r²SCAN+U gives Ba6Sr4Mg2Ga2OsTa2W3O30 (Immm, #71) a bulk modulus of 161 GPa.

r²SCAN+U gives TiV2O7 (P2_1/c, #14) a bulk modulus of 42 GPa.

DFT (r2SCAN) gives Rb2Pt3S4 (Fmmm, #69) a density of 6.42 g/cm³, an energy above competing phases of -2 meV/atom and a cohesive energy of 4.23 eV/atom.

DFT (r2SCAN) predicts that OsGe2 (C2/m, #12) has a shear modulus of 120 GPa and a Young's modulus of 294 GPa.

hybrid DFT (HSE06) predicts that Li5Ni4GaTi2O12 (C2, #5) has a computed band gap of 4.21 eV.

DFT (r2SCAN) predicts that the (010) face of MgTeO4 (Cmmm, #65) has a surface energy of 0.39 J/m².

DFT (r2SCAN) predicts that MgNb6O16 (P1, #1) has a density of 5.04 g/cm³, an energy above competing phases of 61 meV/atom and a cohesive energy of 6.58 eV/atom.

As measured, VN (Fm-3m) has a volume of 8.79 Å³/atom (diffraction). DFT (r2SCAN) gives VN (R3m, #160) a volume of 8.6 Å³ per atom.

DFT (r2SCAN) predicts that the (100) face of ordered Sn0.5Ge0.125Si0.375 (P-43m, #215) has a surface energy of 0.91 J/m².

r²SCAN, quasi-harmonic to first order predicts that FeAlN2 (Pna21) has a mean Grüneisen parameter at 300 K by r2SCAN of 0.66 and a thermal pressure coefficient at 300 K by r2SCAN of 1.68 MPa/K.

vdW-DF3-opt2 predicts that GeAs4 (R-3m, #166) has a formation energy of 0.11 eV per atom.

DFT (r2SCAN) predicts that KNaLaAg(BO3)2 (P2_1/c, #14) (temperature: 300) has a lattice thermal conductivity in its best direction at 300 K by the Boltzmann equation in r2SCAN of 0.88 W/(m K), a mean lattice thermal conductivity with one isotope of each element at 300 K by the Boltzmann equation in r2SCAN of 0.86 W/(m K), a share of the heat-carrying phonons' scattering that is by four-phonon collisions at 300 K by the Boltzmann equation in r2SCAN of 15.6 %, a free path beyond which half of the heat is carried at 300 K by the Boltzmann equation in r2SCAN of 6.1 nm, a lattice thermal conductivity along a at 300 K by the Boltzmann equation in r2SCAN of 0.88 W/(m K) and a lattice thermal conductivity along b at 300 K by the Boltzmann equation in r2SCAN of 0.83 W/(m K).